Calculated properties

rock-salt HfN, -3% uniaxial strain parallel to [001]
functional: PBEsol
remark: without LO-TO splitting
highest optical phonon frequency at Γ: 604 1/cm

tantalum niobium phosphide TaNbP2 in Imm2, No. 44
functional: PET-MAD-S 1.6+D3(BJ) (machine-learned potential)
incompressibility: 173 GPa

Mo2SeTe3 in P2_1/m, No. 11, under +1.12% shear between [001] and [010]
functional: rev-vdW-DF2
average DOS within approximately ±0.4 eV of the Fermi level: 0.365 states/eV per atom
E(ε) − E(0): 0.185 meV/atom
shear stress: 0.217 GPa

magnesium zinc oxide MgZn3O4 in P3m1, No. 156, uniaxial strain ∥ [0001]: -3%, transverse dimensions constant
functional: PBE
remark: without LO-TO splitting
highest optical phonon frequency at Γ: 583 1/cm

magnesium zinc sulfide MgZnS2 in Cm, No. 8
functional: PBEsol
conduction-band effective mass: 0.22 m_e

L12 FePd3 in Pm-3m, +1.6% biaxial strain in the (110) plane
functional: r2SCAN
average DOS within approximately ±0.2 eV of the Fermi level: 0.610 states/eV per atom
mean carrier speed at the Fermi energy: 3.890 10⁵ m/s
spin polarisation near the Fermi level: -47.96 %
maximum atom-resolved spin moment: 3.496 Bohr magnetons
measured: unstrained FePd3 (Cu3Au (L1_2) type, ordered, Pm-3m): ordered moment = 3 μB (for Fe, extrapolated to 0 K, neutron diffraction and magnetization)

hafnium platinum selenide Hf2Pt3Se10 in P-3m1, No. 164, using the Ti2Pt3Se10 cell parameters
functional: PBE
average DOS within approximately ±0.4 eV of the Fermi level: 0.184 states/eV per atom

cubic KNbO3
functional: PBEsol
calculated band gap: 1.5 eV

Sr2Mn2O5 in P4/mmm, started as P4/mmm
functional: LDA
remark: not the ground state; doubtful: it includes the strain energy of another functional's geometry
total energy with respect to the Pbam structure: 7.47 meV/atom

Sb2Se3, nanosheet
functional: rSCAN
ionization potential (IP): 5.4 eV

PtCuAl2 in P21
functional: PBEsol
shortest bond length from Cu to its first coordination sphere: 2.516 Å
longest Cu–neighbour distance in the first coordination sphere: 3.034 Å

B6Ni20Sn3 in Fm-3m, No. 225, +3% uniaxial strain parallel to [111]
functional: PET-OMat-S (machine-learned potential)
E(ε) − E(0): 5.595 meV/atom
uniaxial stress (+ tensile, − compressive): 5.569 GPa

manganese rhodium germanide MnRh2Ge in Fm-3m, No. 225, using the MnCo2Ge cell parameters
functional: PBE
magnetization M: 1.1 μB per atom
measured: unstrained MnRh2Ge (L2_1, Fm-3m): saturation moment per atom = 1.07 μB

half-Heusler CdCuSb
functional: r2SCAN
average DOS within approximately ±0.2 eV of the Fermi level: 0.282 states/eV per atom
mean carrier speed at the Fermi energy: 8.362 10⁵ m/s

BaFPZn in P4/nmm, No. 129
functional: PBE+D3
calculated band gap: 0.4 eV

palladium telluride PdTe2 in P-3m1, No. 164, (0001) biaxial strain, ε = -0.8%
functional: PBE
atomic volume: 25 Å3/atom
measured: unstrained PdTe2 (P-3m1): volume = 23.90 Å³/atom (113 K, diffraction)